Calculated properties

We ran PBEsol on tetragonal PbTiO3 (P4mm) (+0.8% uniaxial strain along [110]) and found that its average volume per atom is 12.5 A^3/atom. Experimentally, unstrained PbTiO3 (P4mm) has a volume of 12.66 Å³/atom (90 K, diffraction).
We ran MS2 on rhombohedral ScGaO3 (R3c, no. 161) and found that its average volume per atom is 10.7 A^3/atom.
We ran GFN1-xTB (tight binding) on trigonal GeC (P3m1, no. 156) (remark: without LO-TO splitting) and found that its highest-frequency Γ mode without LO–TO splitting is 679 cm^-1.
When rhombohedral double perovskite Ba2BiTaO6 (-1% strain applied along the [0001] axis) is calculated with optB88-vdW, the strain energy is 0.661 meV/atom and the uniaxial stress (+ tensile, − compressive) is -1.361 GPa.
We ran PBEsol on rhombohedral Ru4Pb3Si (R3, no. 146) (remark: doubtful: it includes the strain energy of another functional's geometry) and found that its E_form is 0.31 eV atom⁻¹.
We ran PBE on hexagonal NbC (P63/mmc, no. 194) (pressure: 10 GPa) and found that its electronic DOS in a window of about ±0.2 eV centered on the Fermi energy is 0.509 states/eV per atom.
We ran PBE+D3(BJ) on trigonal Mo2ReS6 (P3m1, no. 156) ((0001) plane strained biaxially by +3%) and found that its magnetic moment per atom is 0.05 μB/atom.
We ran PBEsol on rhombohedral CoIr (R-3m, no. 166) (remark: not the ground state; doubtful) and found that its electronic DOS in a window of about ±0.2 eV centered on the Fermi energy is 1.371 states/eV per atom, its electron spin polarization in an energy window around E_F is -6.47 %, its bulk resistivity × MFP, directional mean is 4.168 10⁻¹⁶ Ω m², its resistivity–mean free path product in the basal plane is 4.093 10⁻¹⁶ Ω m² and its ρλ product along [001] is 4.325 10⁻¹⁶ Ω m².
We ran PET-MAD-S 1.6 (machine-learned potential) on beta-LiPb (Pm-3m, no. 221) (-3.6% strain applied along the [110] axis) and found that its strain energy is 2.764 meV/atom and its uniaxial stress (+ tensile, − compressive) is -1.092 GPa.
When rhombohedral Cs4MnAs2Cl12 (R-3m, no. 166) is calculated with PET-OMat-S+D3(BJ) (machine-learned potential), the average volume per atom is 29.4 A^3/atom.
We ran PBE on TiCuAl2 (Imm2) (+4.5% uniaxial strain along [010]) (remark: doubtful) and found that its mean transverse strain ε_trans is -1.010 %.
We ran PBE on hexagonal Y3ZrFe14B6 (P6/mmm, no. 191) and found that its highest spin magnetic moment among all atomic sites is 2.340 μB.
When orthorhombic SnPN3 (Amm2, no. 38) is calculated with PBE, the average volume per atom is 14.1 A^3/atom.
When tetragonal RhAl3 (P4/mmm, no. 123) is calculated with RPBE+SOC, the electronic DOS in a window of about ±0.2 eV centered on the Fermi energy is 0.418 states/eV per atom and the average Fermi velocity is 7.123 10⁵ m/s.
We ran vdW-DF-C09 on rhombohedral InSbTe3 (R3m, no. 160) (remark: doubtful) and found that its electronic DOS in a window of about ±0.2 eV centered on the Fermi energy is 0.173 states/eV per atom.
When 2H-WSe2 (P63/mmc, no. 194) ((0001) plane strained biaxially by -3%) is calculated with GFN1-xTB (tight binding), the average volume per atom is 17.9 A^3/atom. Experimentally, unstrained WSe2 (P63/mmc) has a volume of 20.26 Å³/atom (diffraction).